## NiAu4Cu3 (space group Pmmm)
r2SCAN results
ΔEf: -0.01 eV atom⁻¹

## CsIrF6 (space group R-3m)
MACE-MPA-0 (machine-learned potential) results
mean atomic volume: 20.9 Å3/atom

## FeCuO3 (space group R-3)
HSE06 results
remark: doubtful
calculated band gap: 0.28 eV

## Ir3P2 (space group P-4m2)
HSEsol+SOC results
density of states within about 0.2 eV of the Fermi energy: 0.463 states/eV per atom

## PbWO3 (space group Cmmm)
r2SCAN-L results
density of states within about 0.4 eV of the Fermi energy: 0.440 states/eV per atom

## CoCuO4 (space group Cmmm)
MACE-MPA-0 (machine-learned potential) results
remark: doubtful: the cell is unstable against strain in DFT
incompressibility: 154 GPa

## SnGe2Pb2 (space group Imm2)
HSE06 results
calculated band gap: 0.00 eV

## LaBiFe2O6 (space group Pmn21)
MACE-MPA-0 (machine-learned potential) results
mean atomic volume: 12.6 Å3/atom

## CoPt (space group P-3m1)
PBEsol+SOC results
magnetic moment: 1.04 Bohr magnetons per atom
experiment: CoPt (P4/mmm): net moment = 1.2 μB/atom

## TiCoRhSi (space group Cmmm)
MVS results
density of states within about 0.4 eV of the Fermi energy: 0.638 states/eV per atom

## SrPbZn2Cl8 (space group I-4)
LDA results
me*: 1.05 m_0

## Mo2AuSe4 (space group Fd-3m)
PET-OMat-S (machine-learned potential) results
remark: not the ground state; without LO-TO splitting
ω_max(Γ): 245 cm^-1

## FeCo2Ga4 (space group I4/mmm)
PBEsol results
magnetic moment: 0.00 Bohr magnetons per atom

## SmPt2Zn2 (space group P4/mmm), under biaxial strain of +1.6% in the (110) plane, other dimensions fixed
PBEsol+U+SOC results
calculated band gap: 0.00 eV

## ZrHf2N (space group P4/nmm)
HSE06 results
remark: without LO-TO splitting
ω_max(Γ): 512 cm^-1

## Y2Cu2In (space group P4/mbm), ε_[110] = +2.4%, uniaxial
PBEsol results
mean atomic volume: 20.6 Å3/atom

## Sr2FeZnO6 (space group Fm-3m), at 6 GPa
PBEsol results
reflectivity at 589 nm: 38.46 %
n(589 nm): 3.166
589 nm extinction coefficient: 1.795
n(193 nm): 1.591
193 nm extinction coefficient: 0.237

## Ba2PdNiSb2 (space group P-6m2)
HSE06 results
ΔEf: -0.88 eV atom⁻¹

## C2HgN2S2 (space group C2/m)
TASK results
orientationally averaged effective hole mass (harmonic average): 1.365 m_0

## Ru4Rh2NiAl7 (space group C2/m)
PBEsol results
density ρ: 7.869 g/cc
mean distance to the closest neighbouring atom: 2.537 Å
cell parameter a: 12.54 Å
b: 4.182 Å
c: 8.867 Å
β (conventional cell): 128.9 degrees

## SrBi2TiO6 (space group R3), P = 6 GPa
PBEsol results
remark: doubtful
me*: 1.38 m_0

## Ti4CoHg (space group P4/mmm)
PBEsol results
mean atomic volume: 15.7 Å3/atom

## NiBeZn2S4 (space group I-42m)
r2SCAN results
density ρ: 3.845 g/cc
mean distance to the closest neighbouring atom: 2.188 Å
cell parameter a: 5.241 Å
c: 10.27 Å
average distance from the Ni site to its 4 nearest neighbors: 2.273 Å

## RbAsH4 (space group C2)
r2SCAN results
ΔEf: 0.00 eV atom⁻¹